Calculated properties

orthorhombic Lu<sub>2</sub>Mg<sub>3</sub>O<sub>6</sub> (space group Cmc2<sub>1</sub>) | r²SCAN | modulus of rigidity (G) 86 GPa | Young's modulus E 219 GPa
tetragonal Li<sub>10</sub>Mg<sub>3</sub>Zn<sub>7</sub>N<sub>10</sub> (space group P-4m2) | r²SCAN | bulk elastic modulus 122 GPa
Y3InS6 (space group Ia-3) | r²SCAN | E<sub>form</sub> -1.96 eV atom⁻¹
triclinic TlLu<sub>7</sub>Ge<sub>4</sub>O<sub>20</sub> (space group P-1) | r²SCAN | magnetic moment per atom 0.00 μB/atom
(1 0 3) tetragonal Fe<sub>5</sub>Ni<sub>3</sub> surface (space group P4/mmm) | r²SCAN | surface energy per unit area 2.45 J/m²
tetragonal CdGeN<sub>2</sub> (space group I-42d) | r²SCAN+rVV10 | theoretical density 6.81 g/cm³ | energy relative to the most stable decomposition products 9 meV atom⁻¹ | cohesive energy per atom 3.88 eV atom⁻¹
CaY2AlO5Cl (space group P4/nmm) | r²SCAN+rVV10 | V/N 13.4 A^3/atom
hexagonal Ti<sub>48</sub>Si<sub>15</sub>Bi (space group P-6m2) | r²SCAN | theoretical density 4.86 g/cm³ | energy relative to the most stable decomposition products 68 meV atom⁻¹ | cohesive energy per atom 5.08 eV atom⁻¹ | density of states at the Fermi level 0.81 per eV per atom
orthorhombic Li<sub>2</sub>SrGe (space group Pmmn) | HSE06 | computed E<sub>g</sub> 0.00 eV
(0001) rhombohedral Pr<sub>3</sub>Si<sub>2</sub> surface (space group R-3) | PBEsol | WF 2.69 eV
orthorhombic YIrS<sub>3</sub> (space group Cmcm) | r²SCAN | magnetic moment per atom 0.00 μB/atom
L12 Pt3Ge (space group Pm-3m) | r²SCAN | modulus of rigidity (G) 52 GPa | Young's modulus E 146 GPa
CaAl2SiC3 (space group P63mc), (10-11) surface | r²SCAN (remark: may be polar) | surface energy per unit area 1.80 J/m²
trigonal Na<sub>3</sub>W<sub>7</sub>N<sub>12</sub> (space group P-31m) | r²SCAN | E<sub>form</sub> -0.57 eV atom⁻¹
Ba4Pt2In (space group I-42d) | a learned potential, on a structure that the potential relaxed and DFT didn't | volume of the MLFF-optimized structure without DFT optimization 34.30 A^3/atom | formation energy from a machine-learning potential on its own relaxed structure without DFT relaxation -0.483 eV atom⁻¹ | MLIP energy above competing phases (MLIP-relaxed structure, no DFT relaxation) 120 meV atom⁻¹
monoclinic Al<sub>2</sub>Ge<sub>2</sub>O<sub>7</sub> (space group C2/c) | r²SCAN | bulk elastic modulus 121 GPa
monoclinic ZnSi<sub>2</sub>O<sub>5</sub> (space group P2/c) | r²SCAN+rVV10 | V/N 14.3 A^3/atom
orthorhombic Hf<sub>2</sub>TiN (space group Immm) | r²SCAN | modulus of rigidity (G) 90 GPa | Young's modulus E 229 GPa
(1 0 0) monoclinic BiSc<sub>3</sub>S<sub>6</sub> surface (space group P2<sub>1</sub>/m) | r²SCAN | surface energy per unit area 0.57 J/m²
Ta3TcS6 (space group P63/mcm), no spin | r²SCAN | E<sub>form</sub> -0.94 eV atom⁻¹
perovskite CuSeO<sub>3</sub> | r²SCAN+U | E<sub>form</sub> -0.86 eV atom⁻¹; vs measured: CuSeO3 (phase not stated): formation enthalpy = -386.9 kJ/mol (single crystal, 298.15 K, solution calorimetry)
Hg3CdIn3Ga3Sn4P14 (space group C2) | DD-r²SCANH with spin-orbit coupling | excess of the smallest direct bandgap over the fundamental bandgap at the DD-r2SCANH level 0.00 eV
La2MnNbO6 (space group P21/c), (010) surface | r²SCAN | surface energy per unit area 0.98 J/m²
cubic VFeOsAl (space group F-43m) | r²SCANh | computed E<sub>g</sub> 0.44 eV
AgScHfSe4 (space group Pm) | HSE06 | E<sub>form</sub> -1.39 eV atom⁻¹
triclinic Y<sub>23</sub>HfTaMo<sub>3</sub>O<sub>48</sub> (space group P1) | r²SCAN | magnetic moment per atom 0.00 μB/atom
(1 0 0) monoclinic Sr<sub>3</sub>GaN<sub>3</sub> surface (space group P2<sub>1</sub>/c) | r²SCAN+rVV10 | E<sub>vac</sub> − E<sub>VBM</sub> 2.14 eV
Ba3La2Bi3 (space group P63/mcm), (10-11) surface | r²SCAN+rVV10 | surface energy per unit area 0.69 J/m²
YNHCl (space group R-3m) | HSE06 | computed E<sub>g</sub> 4.21 eV
monoclinic HfTiO<sub>4</sub> (space group P2<sub>1</sub>/c) | r²SCAN | E<sub>form</sub> -3.52 eV atom⁻¹; vs measured: HfTiO4 (orthorhombic alpha-PbO2 type, disordered, Pbcn): formation enthalpy = -2034 kJ/mol (powder, 298 K, oxide-melt solution calorimetry with tabulated oxide enthalpies)
TlIn3(BO3)4 (space group R-3c) | r²SCAN+rVV10 | m*<sub>DOS</sub>,e 0.51 m₀ | hole DOS mass 4.82 m₀ | minimum CB to CB+1 separation ΔE<sub>min</sub> around the CBM 1.42 eV | electron effective mass in the lightest direction 0.43 m₀ | largest principal value of the conduction-band effective mass tensor 0.79 m₀ | energy separation between the CBM and the opposite-spin conduction band edge 0.00 eV
rhombohedral Ti<sub>4</sub>Ta<sub>2</sub>PtAu<sub>3</sub>C<sub>4</sub> (space group R-3m) | r²SCAN | computed E<sub>g</sub> 0.00 eV